[GGA-PBEsol] GeVCSn in P-4m2, no. 115, constrained to the GeSiCSn lattice: electronic density of states near the Fermi level (within about 0.2 eV) = 0.676 states/eV per atom, electron spin polarization in an energy window around E_F = -11.35 %, largest local magnetic moment (spin contribution) = 0.250 μB
[GGA-PBE] MgNb₂Se₆ in P4₂/mnm, no. 136: ρ = 5.086 g cm⁻³, mean distance to the closest neighbouring atom = 2.547 Å, length of lattice vector a = 6.348 Å, c-axis length = 11.08 Å, Se-site bond length averaged over the 3 nearest neighbours = 2.617 Å
[GGA-PBEsol] SrSnO3 in R-3, -1% uniaxial strain along [0001]: computed band gap = 2.84 eV; vs experiment: unstrained SrSnO3 (perovskite, Pnma): optical gap 4.06 eV
[GGA-PBEsol] ordered Hf₀.₅Ti₀.₅O₂ in P2₁, no. 4 (remark: doubtful): effective mass of electrons = 2.16 mₑ
[PET-MAD-S 1.6 (machine-learned potential)] Hg₂AsCl in P3m1, no. 156 (remark: without LO-TO splitting): highest optical phonon frequency at Γ = 204 cm-1
[rev-vdW-DF2] thallium iodide, sheet: ionization potential = 5.36 eV
[SevenNet-l3i5 (machine-learned potential)] Ca₃ZnO₄ in P4/mmm, no. 123, constrained to the Ca₃CdO₄ lattice (remark: without LO-TO splitting): highest optical phonon frequency at Γ = 528 cm-1
[DFT-LDA] ordered In₀.₅Ga₀.₅S in P3m1, no. 156 (remark: doubtful: it includes the strain energy of another functional's geometry): formation enthalpy = -0.64 eV/atom
[DFT-LDA] ordered SnS₁.₂₅Te₀.₅Se₀.₂₅, sheet, biaxially strained in plane by +1% (remark: doubtful): E_vac − E_F = 5.24 eV
[r²SCAN] lithium metasilicate in Cmc2₁, no. 36: V/N = 9.7 Å3/atom; vs experiment: volume 9.84 Å³/atom (diffraction)
[DFT-LDA] brucite-type H₂CdO₂, ε_biax = +1% in the (0001) plane: V/N = 9.4 Å3/atom; vs experiment: unstrained H2CdO2 (Cm): volume 9.85 Å³/atom (diffraction)
[optB88-vdW] Sn₂GeGa₅ in P3m1, no. 156 (remark: doubtful: it includes the strain energy of another functional's geometry): formation enthalpy = 0.14 eV/atom